Simulation summary

GGA-PBE predicts that AlGa4P3As2 (space group No. 44) has a lattice constant a of 3.964 angstrom, a b-axis length of 19.81 angstrom and a c lattice constant of 5.594 angstrom.

r²SCAN predicts that Te substituting for Cl (next to 2 K and 4 Na) in KNaCl2 (space group No. 123) (1 out of 16) has a lattice constant a of 4.277 angstrom, a c lattice constant of 6.102 angstrom, an average bond length at the dopant site (6 nearest neighbors) of 3.211 angstrom and a ΔV_atom/V_atom of 2.986 %.

DFT-LDA predicts that Al substituting for Si in β-Si3N4 (1 out of 12) has a lattice constant a of 7.633 angstrom, a c lattice constant of 2.910 angstrom, an average bond length at the dopant site (4 nearest neighbors) of 1.823 angstrom and a ΔV_atom/V_atom of 1.571 %.

GGA-PBEsol predicts that PdPtSi2 (space group No. 31) has a lattice constant a of 3.539 angstrom, a b-axis length of 5.561 angstrom, a c lattice constant of 6.007 angstrom, a density of 10.05 g/cm3, an average distance from each atom to its closest neighbor of 2.428 angstrom and a shortest interatomic distance d_min of 2.420 angstrom.

GGA-PBEsol gives Ge substituting for P in Al2NP (space group No. 160) (-1.5% biaxial strain in the (0001) plane (indexed on the ordered cell), 1 in 7) a lattice constant a of 3.394 angstrom, a c lattice constant of 17.83 angstrom, an average bond length at the dopant site (4 nearest neighbors) of 2.366 angstrom and a ΔV_atom/V_atom of 1.396 %.

GGA-PBE predicts that ZrMoN2 (space group P-6m2) has a lattice constant a of 3.658 angstrom and a c lattice constant of 4.462 angstrom.

GGA-PBE gives Ag substituting for Zn in SnZnO3 (space group No. 155) (Ag doping level: 12.5%) a lattice constant a of 5.377 angstrom, a c lattice constant of 14.48 angstrom, an average bond length at the dopant site (3 nearest neighbors) of 2.222 angstrom and a ΔV_atom/V_atom of 1.590 %.

GGA-PBEsol gives double perovskite OsCaBa2O6 (remark: not the ground state) a lattice constant a of 8.322 angstrom. When OsCaBa2O6 (Fm-3m) is measured, a = 8.359 Å (diffraction).

GGA-PBE gives In substituting for Zn in ZnMg3N (space group No. 166) (1 out of 7) a lattice constant a of 6.085 angstrom, a c lattice constant of 7.450 angstrom, an average bond length at the dopant site (12 nearest neighbors) of 3.073 angstrom and a ΔV_atom/V_atom of 1.104 %.

r²SCAN gives AlB2-type VB2 (space group No. 191) a lattice constant a of 2.987 angstrom and a c lattice constant of 3.018 angstrom. In experiments on VB2 (P6/mmm), a = 2.998 Å.

GGA-PBE predicts that B substituting for Si (site 4 of 4) in GeSi7 (space group No. 115) (biaxial ε∥ = -3% on (001), doping level 1/28) has a lattice constant a of 3.780 angstrom, a c lattice constant of 11.07 angstrom, an average bond length at the dopant site (4 nearest neighbors) of 2.071 angstrom and a ΔV_atom/V_atom of -1.281 %.

GGA-PBEsol gives Hg8S5Se3 (space group No. 156) a lattice constant a of 4.224 angstrom and a c lattice constant of 27.66 angstrom.

r²SCAN predicts that Bi substituting for Ru in RuO2 (space group No. 136) (Bi doping level: 12.5%) has a lattice constant a of 4.554 angstrom, a c lattice constant of 3.162 angstrom, an average bond length at the dopant site (6 nearest neighbors) of 2.154 angstrom and a ΔV_atom/V_atom of 4.823 %.

GGA-PBE predicts that Bi substituting for Sn in SnV6Sb (space group No. 200) (1 out of 4) has a lattice constant a of 4.956 angstrom, an average bond length at the dopant site (12 nearest neighbors) of 2.812 angstrom and a ΔV_atom/V_atom of 0.477 %.

GGA-PBE gives Si3CGe2 (space group No. 156) a lattice constant a of 3.671 angstrom and a c lattice constant of 18.50 angstrom.

rev-vdW-DF2 gives MoWSe2Te2 (space group No. 187) a lattice constant a of 3.412 angstrom and a c lattice constant of 13.61 angstrom.

GGA-PBEsol gives In substituting for Ga (site 3 of 5) in AlGa5As6 (space group No. 156) (1 out of 20) a lattice constant a of 4.037 angstrom, a c lattice constant of 19.73 angstrom, an average bond length at the dopant site (4 nearest neighbors) of 2.579 angstrom and a ΔV_atom/V_atom of 0.876 %.

GGA-PBEsol gives S substituting for Sb (next to 1 Cd and 3 Sn) in CdSnSb2 (space group R3m) (1 in 14) a lattice constant a of 4.623 angstrom, a c lattice constant of 21.94 angstrom, an average bond length at the dopant site (4 nearest neighbors) of 2.729 angstrom and a ΔV_atom/V_atom of -1.440 %.

GGA-PBEsol gives Ni substituting for Au in AuSbTe2 (space group No. 160) (1 out of 7) a lattice constant a of 4.102 angstrom, a c lattice constant of 21.43 angstrom, an average bond length at the dopant site (6 nearest neighbors) of 2.555 angstrom and a ΔV_atom/V_atom of -1.628 %.

GGA-PBEsol gives Sn substituting for As in RbSr3AsSe2 (space group P4/mmm) (1 in 4) a lattice constant a of 6.464 angstrom, a c lattice constant of 6.102 angstrom, an average bond length at the dopant site (6 nearest neighbors) of 3.313 angstrom and a ΔV_atom/V_atom of 1.748 %.

GGA-PBE gives monoclinic NbTe2 a lattice constant a of 15.05 angstrom, a b-axis length of 3.646 angstrom, a c lattice constant of 9.586 angstrom, a density of 7.098 g/cm3, an average distance from each atom to its closest neighbor of 2.753 angstrom and a conventional unit cell angle β of 111.7 deg. Experimentally, NbTe2 (C2/m) has a = 19.321, b = 3.634, c = 9.308 Å (295 K, powder XRD, on the paper's own axes) and a density of 7.62 g/cm³.

GGA-PBEsol predicts that N substituting for O (site 2 of 6) in NbTaO5 (space group No. 10) (1 out of 20) has a lattice constant a of 5.709 angstrom, a b-axis length of 3.571 angstrom, a c lattice constant of 12.02 angstrom, an average bond length at the dopant site (2 nearest neighbors) of 1.984 angstrom and a ΔV_atom/V_atom of 0.651 %.

r²SCAN gives C substituting for N (site 1 of 3) in Zr5HfN6 (space group No. 187) (C doping level: 16.7%) a lattice constant a of 3.193 angstrom, a c lattice constant of 16.51 angstrom, an average bond length at the dopant site (6 nearest neighbors) of 2.288 angstrom and a ΔV_atom/V_atom of 1.436 %.

PBE+D3(BJ) predicts that Hg3B2O6 (space group R-3c) has a lattice constant a of 9.029 angstrom, a c lattice constant of 13.26 angstrom, a density of 7.655 g/cm3, an average distance from each atom to its closest neighbor of 1.568 angstrom and a mean interlayer spacing ⟨d⟩ of 2.210 angstrom. In the lab, it shows a = 8.894, c = 13.052 Å (293 K, diffraction).